First-principles data

| Compound | Space group | System | measured | Method | Remark | Calculated widest gap near the Fermi level [eV] | Calculated gap between filled and empty levels [eV] |
|---|---|---|---|---|---|---|---|
| B1 silver monobromide | - | neutral native Br interstitial (Br$_\text{i}$), calculated in a cell of 32 atoms | undoped AgBr (Fm-3m): band gap = 2.5 eV (powder, UV-vis diffuse reflectance) | GFN1-xTB (tight binding) | - | 1.869 | 0.000 |
| beta-TaNO | No. 14 | C-on-N substitution (CN), 1 of 8 replaced | undoped TaNO (P21/c): band gap = 2.29 eV | PBEsol | doubtful: the moment doesn't fit the electron count, so bands are partly filled on this k-mesh | 1.126 | 0.000 |
| Mg2GeSiO6 | R3 | neutral Ge-on-Mg antisite (site 1 of 2), 40-atom cell | - | HSE06@PBE | - | 3.747 | 3.747 |
| Ga$_3$AlO$_6$ | No. 8 | neutral Ga vacancy (VGa) (site 1 of 3), calculated in a cell of 30 atoms | Al0.5Ga1.5O3 (alloy, monoclinic beta, C2/m): band gap = 5.15 eV (film, XPS energy loss onset) | PBE | - | 2.530 | 0.000 |
| chalcopyrite BeSiAs$_2$ | No. 122 | S-on-As substitution (SAs), 1 of 16 replaced | - | r²SCAN | - | 1.097 | 0.000 |
| Sn$_4$S$_7$Se | No. 6 | - | - | PBE0 | - | 2.604 | 2.604 |
| Zr$_3$GeO$_8$ | No. 121 | vanadium-on-Zr substitution (4-fold site), doped with 8.33% vanadium | - | PBE | - | 1.914 | 0.291 |
| lithium selenoindate | No. 33 | neutral Li-on-In antisite (LiIn), calculated in a cell of 32 atoms | undoped LiInSe2 (Pna21): band gap = 2.86 eV | PBEsol | doubtful: the moment doesn't fit the electron count, so bands are partly filled on this k-mesh | 1.532 | 0.000 |
| ScInAlN$_3$ | No. 156 | - | - | PBE | - | 1.700 | 1.700 |
| Mg$_3$ZnO$_4$ | No. 166 | - | - | PBEsol | - | 3.042 | 3.042 |
| InGaAlN$_3$ | No. 156 | neutral N vacancy (VN) (next to 3 Ga and 1 In), calculated in a cell of 24 atoms | - | PBEsol | - | 0.855 | 0.000 |
| ZnSb2O4 | P42/mbc | - | - | SCAN | - | 2.987 | 2.987 |